We ran rVV10 on monoclinic ZrHf$_{2}$SSe$_{5}$ [Cm] (+1% biaxial strain in the (001) plane) and found that its strain-induced change in total energy is 2.038 meV/atom and its ⟨σ$_{∥}$⟩ (tension positive) is 1.265 GPa. When tetragonal PtRu [P4/mmm] is calculated with r2SCAN+rVV10, the mean density of states in a window of roughly ±0.4 eV centred on E$_{F}$ is 1.280 states/eV per atom. We ran DFT (PBEsol) on rhombohedral AlGa$_{3}$N$_{2}$As$_{2}$ [R3m] (on the lattice of Ga3AlN2P2) and found that its lowest zone-center optical phonon frequency (negative if imaginary) is 43.89 cm⁻¹. When Na2PbGeTe3Se [Cm] is calculated with HSE06 hybrid DFT, the computed band gap is 1.40 eV. We ran DFT (PBEsol) on orthorhombic Cd$_{4}$MgS$_{2}$Se$_{3}$ [Imm2] (+3% biaxial strain in the (001) plane) and found that its strain-induced change in total energy is 6.069 meV/atom and its ⟨σ$_{∥}$⟩ (tension positive) is 1.209 GPa. When tetragonal Mg$_{2}$SSe [P$\bar{4}$m2] (+2.4% uniaxial strain along [001]) is calculated with PET-MAD-S 1.6 (machine-learned potential), the cell volume per atom is 24.6 Å³ per atom. We ran PET-MAD-S 1.6 (machine-learned potential) on triclinic WScY$_{5}$O$_{12}$ [P1] and found that its G$_{VRH}$ is 70.59 GPa, its isotropic Young's modulus in the Voigt–Reuss–Hill (VRH) scheme is 182.9 GPa, its largest normal-mode wavenumber at the simulation cell's Brillouin-zone center is 799.2 cm⁻¹, its mixing energy relative to Sc$_{6}$WO$_{12}$ and Y$_{6}$WO$_{12}$ in the R$\bar{3}$ structure is 3.439 meV/atom, its Poisson's ratio ν$_{H}$ in the Hill approximation is 0.295 and its polycrystalline longitudinal sound velocity is 6.511 km/s. We ran HSE06 hybrid DFT on monoclinic Zr$_{5}$Ti [C2/m] and found that its lowest zone-center optical phonon frequency (negative if imaginary) is -135.8 cm⁻¹. We ran DFT (PBEsol) on hexagonal Rh$_{3}$BaB$_{2}$ [P6/mmm] (remark: without LO-TO splitting) and found that its highest-frequency Γ mode without LO–TO splitting is 555 cm⁻¹. When B3 AlSb (-1% uniaxial strain along [110]) is calculated with HSE06 hybrid DFT, the computed minimum direct band gap is 2.246 eV, the strain-induced change in total energy is 0.824 meV/atom and the axial stress under uniaxial loading (tensile positive) is -0.881 GPa. In experiments on unstrained AlSb (F-43m), the smallest direct gap is 2.22 eV (300 K). We ran DFT (PBEsol) on GdSnN [P4/nmm] (at 0.5 GPa) and found that its cell volume per atom is 21.0 Å³ per atom. When tetragonal InAlPd$_{4}$Sc$_{6}$ [I4/mmm] is calculated with r2SCAN+rVV10, the mean density of states in a window of roughly ±0.4 eV centred on E$_{F}$ is 0.625 states/eV per atom. We ran HSE06 hybrid DFT on tetragonal TaScSr$_{2}$O$_{6}$ [I4/m] and found that its computed band gap is 5.05 eV. When trigonal VWC$_{2}$ [P31m] is calculated with PET-OMat-S (machine-learned potential), the C44 is 144.8 GPa, the Poisson's ratio ν$_{H}$ in the Hill approximation is 0.293, the polycrystalline longitudinal sound velocity is 6.833 km/s, the polycrystalline shear wave velocity is 3.694 km/s and the Debye temperature Θ$_{D}$ from the average sound velocity is 559.2 K. When tetragonal TaZrScO$_{6}$ [P4$_{2}$nm] (-2.4% biaxial strain in the (001) plane) is calculated with DFT (PBEsol), the ⟨σ$_{∥}$⟩ (tension positive) is -8.943 GPa. When rhombohedral Ir$_{2}$Nb$_{3}$Ta$_{3}$ [R32] is calculated with MACE-MPA-0 (machine-learned potential), the lowest zone-center optical phonon frequency (negative if imaginary) is 73.44 cm⁻¹. When orthorhombic GaAl$_{4}$P$_{3}$Se$_{3}$ [Pmm2] is calculated with r2SCAN meta-GGA, the computed band gap is 1.36 eV. We ran HSE06 hybrid DFT on monoclinic GaAuCs$_{2}$H$_{6}$ [Cm] (remark: doubtful: it relaxed to a cell whose proportions differ from the given one's by over 8%) and found that its computed band gap is 4.79 eV. We ran r2SCAN meta-GGA on tetragonal SnCuCa [P4/nmm] and found that its cell volume per atom is 23.2 Å³ per atom. When Rb3WO3F3 [R3] is calculated with PET-MAD-S 1.6 (machine-learned potential), the C44 is 12.38 GPa, the Poisson's ratio ν$_{H}$ in the Hill approximation is 0.356, the polycrystalline longitudinal sound velocity is 3.268 km/s, the polycrystalline shear wave velocity is 1.543 km/s and the Debye temperature Θ$_{D}$ from the average sound velocity is 193.9 K. We ran r2SCAN meta-GGA on SnGe3 [R3m] (-0.5% biaxial strain in the (0001) plane) and found that its cell length a is 4.160 Å, its length of lattice vector c is 20.55 Å, its ρ is 5.446 g/cc, its nearest-neighbor distance averaged over all atoms is 2.505 Å, its smallest first-neighbour distance of germanium is 2.454 Å and its first-shell Ge bond distance (max.) is 2.653 Å. When rhombohedral Ga$_{3}$GdO$_{6}$ [R3] (+2.4% uniaxial strain along [0001], other dimensions held) is calculated with r2SCAN meta-GGA (remark: without LO-TO splitting), the highest-frequency Γ mode without LO–TO splitting is 671 cm⁻¹. When cubic SnBaO$_{3}$ [Pm$\bar{3}$m] is calculated with HSE06 hybrid DFT, the computed band gap is 2.48 eV. In the lab, it shows a band gap of 3.15 eV (powder, diffuse reflectance). We ran DFT (PBEsol) on rhombohedral ZnAu$_{2}$Sr [R$\bar{3}$m] and found that its Debye temperature Θ$_{D}$ from the average sound velocity is 187.6 K.